First-principles data

[rVV10] W₆NbTaS₁₂Se₄ [Imm2]: theoretical Eg = 0.00 eV
[DFT-HSE06] Cu₈AgPt₃, (001) slab, ~13 Å slab cut parallel to {111} of the cubic parent structure, with Ni occupying the outermost Cu sites: theoretical Eg = 0.00 eV
[PBEsol+DMFT] Fe10Si [C2/m], (100) surface, 5.0 Å film: theoretical Eg = 0.00 eV
[SCAN] NbTa₂ [P3̄m1], (101̄0) face, 8.0 Å thick film: theoretical Eg = 0.00 eV
[DFT-PBEsol] PbCoCu₂Se₄ [Fmm2]: theoretical Eg = 0.00 eV
[HSE12s] GeSi₂ [I4₁/amd]: theoretical Eg = 1.04 eV
[HSEsol] Zr₂O [Pnnm]: theoretical Eg = 0.00 eV
[DFT-r2SCAN] Ga₂Zn₂Mn₃ [C2/m], (100) face, 4.5 Å thick film: theoretical Eg = 0.00 eV
[DFT-HSE06] TiHfS₄ [P2₁], (100) face, 11.6 Å thick film: theoretical Eg = 1.35 eV
[DFT-HSE06] AlMoTiC [P6₃mc]: theoretical Eg = 0.00 eV
[DFT-HSE06] In₅Sr [Cmmm], (100) face, 4.7 Å thick film: theoretical Eg = 0.00 eV
[HISS] AgSr₂Ge₂ [C2/m], (001) face, 9.8 Å thick film: theoretical Eg = 0.00 eV
[DFT-HSE06] Ru₂BaO₆ [P3̄1m], (112̄0) face, 7.9 Å thick film: theoretical Eg = 0.00 eV
[DFT-HSE06] PbIn₅Cu₄Ti₆ [Amm2]: theoretical Eg = 0.00 eV
[DFT-HSE06] Zn₂Mg₂Ca₃, (100) slab, thickness: approx. 11 Å, indexing: ordered cell, substitution: Al for outermost Mg: theoretical Eg = 0.00 eV
[DFT-HSE06] NbTaCu₃O₈ [P1] (remark: not the ground state): theoretical Eg = 2.98 eV
[DFT-HSE06] In5PAs4 [Imm2]: theoretical Eg = 0.58 eV
[HISS] VHfSe₃Te [Cm]: theoretical Eg = 0.00 eV
[HISS] Cu₂YCaGe₂ [P3̄m1], (112̄0) face, 8.4 Å thick film: theoretical Eg = 0.00 eV
[GW (G₀W₀@HSE06)] Cd₄S₃Te [Cm]: theoretical Eg = 0.92 eV
[DFT-HSE06] In₂AgSbTe₂ [Cmc2₁]: theoretical Eg = 0.44 eV
[LAK] Li8Rh4Al3Ga [P-43m]: theoretical Eg = 0.00 eV
[DFT-HSE06] Pt4Se3SO16 [Imm2]: theoretical Eg = 1.60 eV
[r2SCAN+SOC] Y3PTe2 [P-3m1], (10-10) surface, 10.7 Å film: theoretical Eg = 0.00 eV
[DFT-HSE06] Zn2SnS4 [P-42m]: theoretical Eg = 2.42 eV
[HISS] TlBaSb [P6₃mc], (101̄0) face, 4.2 Å thick film: theoretical Eg = 0.96 eV
[DFT-HSE06] Cu₇Ag [I4/mmm], (100) face, 7.3 Å thick film: theoretical Eg = 0.00 eV
[DFT-HSE06] MgCuAs [P63mc], (10-10) surface, 17.7 Å film: theoretical Eg = 0.00 eV
[mBEEF] Ga3AlAs3Sb [R3m]: theoretical Eg = 0.24 eV
[DD-r2SCANH] Li₃PTe₂Se₂ [Pc]: theoretical Eg = 2.38 eV
[DD-RSH-CAM] ZnSn₂O₃ [Pmn2₁]: theoretical Eg = 2.27 eV
[HISS] Ga₂SeTe₂ [Cc], (010) face, 7.0 Å thick film: theoretical Eg = 1.51 eV; vs lab value: bulk Ga2SeTe2 (defect zincblende with ordered vacancy planes, F-43m): band gap = 1.22 eV (optical transmission and reflectance)